We ran HISS on a (101) slab of CdSe (cadmium selenide) [P4$_{2}$/mnm, tetragonal] (thickness t = 11.2 Å) and found that its computed bandgap energy is 2.52 eV. In the lab, bulk CdSe (phase not stated) shows a band gap of 1.74 eV (bulk material). When hexagonal Ga2S3 [P61] is calculated with GAM (remark: doubtful: it includes the strain energy of another functional's geometry), the formation enthalpy is -0.62 eV atom⁻¹. When Ga2S3 (Cc) is measured, the formation enthalpy is -516 kJ/mol (298 K, thermochemical tables). We ran HSE12s on Br substituting for S (next to 2 Te and 1 Zr) in a sheet of ZrTeS4 (1 in 48) (remark: doubtful: the cells may differ in a second way, such as a distortion that only some of them made, so their differences needn't come from the stated change) and found that its computed widest band gap in the vicinity of the Fermi level is 1.611 eV. When CsSnFBr$_{2}$ [P2$_{1}$/m, monoclinic] is calculated with HISS+SOC, the computed direct band gap is 3.943 eV. We ran N12 on Hf$_{2}$MnAu$_{9}$ [P4/mmm, tetragonal] and found that its net magnetization is 0.35 μB/atom. When a (100) slab of Cu$_{2}$SiSeTe$_{2}$ [Cmc2$_{1}$, orthorhombic] (thickness t = 12.2 Å) is calculated with LAK, the electron affinity χ is 3.76 eV. When Sb$_\text{Zn}$ in BeZnS$_{2}$ [Pna2$_{1}$, orthorhombic] (1 of 8 replaced) is calculated with DFT (PBEsol), the total spin magnetic moment of the cell is 1 Bohr magnetons and the maximum spin magnetic moment on a single atom is 0.296 Bohr magnetons. When neutral V$_\text{Sr}$ in LiSr$_{4}$Fe$_{3}$O$_{12}$ [Im-3m, cubic] (periodic cell with 40 atoms) is calculated with r2SCAN meta-GGA, the mean outward relaxation of the nearest neighbours around the defect is 0.053 Å and the maximum change in position of a host atom is 0.080 Å.